crystal  symmetry  system  functional  calculated minimum direct band gap [eV]  measured
Ga₂B₂N₃As  Pmm2  P = 8 GPa  HSE06@PBE  1.921  -
MgGeO₂  P4mm  P = 1.5 GPa  GGA-PBE  1.975  -
InGa₃O₆  R3  under biaxial strain of +2% in the (0001) plane  GW (G0W0 from PBE)  3.453  In0.5Ga1.5O3 (alloy, monoclinic beta-Ga2O3 type (dominant), C2/m): band gap = 4.55 eV (film)
ZrGe₂SiO₈  Cmmm  under biaxial strain of +1.6% in the (001) plane  HSE06@PBE  3.957  -
MgSn5O6  P4mm  -  HSE06@PBE  1.997  -
KCuH₂O₂  C2  P = 10 GPa  HSE  4.699  -
BP (boron phosphide)  -  freestanding sheet  PBE+D3(BJ)  0.892  -
K₂Li₈TaNbO₁₀  P1  -  GGA-PBE  4.161  -
ZnTe  F-43m  -  GGA-PBEsol  1.236  band gap = 2.26 eV (bulk)
BaSrZr2O6  Amm2  -3% biaxial strain in the (100) plane  HSE06@PBE  5.346  -
HfZr₄O₁₀  R3̄m  P = 3 GPa  GGA-PBE  3.743  -
wurtzite AlN  P63mc  on the lattice of WN  r²SCAN  2.023  unstrained AlN (2H, P63mc): band gap = 6.2 eV (direct)
MoSSe  P6̄m2  +4.5% shear, axes [11̄00] and [0001]  WC  0.811  -
GeSc₂Te₄  I4̄m2  -  SCAN  0.379  -
HfZr₃O₈  Pmm2  under biaxial strain of +2.4% in the (100) plane  PBE0@PBE  6.916  -
KLaPdO3  C2/m  -  optB88-vdW  0.820  -